{"formula": "zinc-blende ZnSe", "sg": "F-43m", "case": "+3% uniaxial strain along [110]", "experiment": "unstrained ZnSe (F-43m): band gap 2.58 eV (298 K)", "xc": "PBEsol", "theoretical band-gap energy [eV]": 1.12}
{"formula": "monoclinic iridium monosilicide", "sg": "#14", "experiment": "IrSi (Pnma): volume 13.99 Å³/atom (diffraction)", "xc": "PBEsol", "mean atomic volume [A^3/atom]": 13.6}
{"formula": "cubic PtNiMnSc", "sg": "#216", "xc": "PBEsol", "remark": "without LO-TO splitting", "top zone-centre optical mode [cm⁻¹]": 255}
{"formula": "tetragonal CuSrBaO₂Se", "sg": "#139", "case": "+1% biaxial strain in the (001) plane", "xc": "PBEsol", "lowest q = 0 optical phonon frequency ν_opt (minus sign if imaginary) [cm⁻¹]": 82.14}
{"formula": "rhombohedral AlTiH₆", "sg": "#148", "case": "on the lattice of CrAlH6", "xc": "PET-OMat-S (machine-learned potential)", "lowest q = 0 optical phonon frequency ν_opt (minus sign if imaginary) [cm⁻¹]": -205.9}
{"formula": "tetragonal Cu₃RuTi₄", "sg": "#99", "xc": "PBEsol", "K0 [GPa]": 154}
{"formula": "hexagonal cesium dibromoiodide", "sg": "#194", "xc": "rev-vdW-DF2", "mean atomic volume [A^3/atom]": 61.0}
{"formula": "SnGeSi6", "sg": "Pmm2", "xc": "r2SCAN", "remark": "without LO-TO splitting", "top zone-centre optical mode [cm⁻¹]": 483}
{"formula": "VRh", "sg": "Cmmm", "case": "+1.6% uniaxial strain along [001], other dimensions held", "xc": "r2SCAN", "theoretical band-gap energy [eV]": 0.00}
{"formula": "A15 vanadium-gallium", "case": "-1.5% biaxial strain in the (001) plane", "experiment": "unstrained V3Ga (Pm-3n): band gap 0 eV (a metal, no gap)", "xc": "HSE06", "theoretical band-gap energy [eV]": 0.00}
{"formula": "tetragonal Cu₄RhPtMg₂", "sg": "#139", "xc": "vdW-DF-cx", "formation energy [eV/atom]": -0.27}
{"formula": "Sr3Al2As4", "sg": "C2/c", "case": "at 1.5 GPa", "xc": "PBEsol", "remark": "doubtful", "total (electronic + ionic) dielectric constant": 16.8}
{"formula": "hexagonal AlNiMo", "sg": "#187", "xc": "LDA", "density of states N(E) averaged over approximately EF ± 0.2 eV [states/eV per atom]": 1.384, "Fermi-surface average of vF [10⁵ m/s]": 2.306, "max. atomic spin moment ms [μB]": 0.000}
{"formula": "rhombohedral ordered In₀.₅Ga₂.₅BSb₄", "sg": "#160", "case": "-1% uniaxial strain along [11-20]", "xc": "HSE06", "mean atomic volume [A^3/atom]": 26.7}
{"formula": "NbZn2", "sg": "I4/mmm", "xc": "PBEsol", "formation energy [eV/atom]": -0.10}
{"formula": "CsGeP", "sg": "P3m1", "xc": "SCAN", "theoretical direct band gap [eV]": 0.600}